KCuO (I4/mmm) was studied in r2SCAN, where its V/N equals 19.5 Å^3/atom. When KCuO (I4/mmm) is measured, the volume is 19.82 Å³/atom (diffraction).

Within HSE06, orthorhombic KCuPuTe3 (Cmcm, no. 63) (remark: HSE06 closes the semilocal gap, though in our runs on magnetic salts it nearly always widened so narrow a gap, so its electrons may have settled in another state) is found to have a theoretical band gap of 0.00 eV.

Within r2SCAN, CaInGa (P-6m2) is found to have a DOS at EF of 0.10 per eV per atom.

Within r²SCAN+rVV10, PbCu(SO4)(OH)2 (P21/m) is found to have a compression modulus of 52 GPa.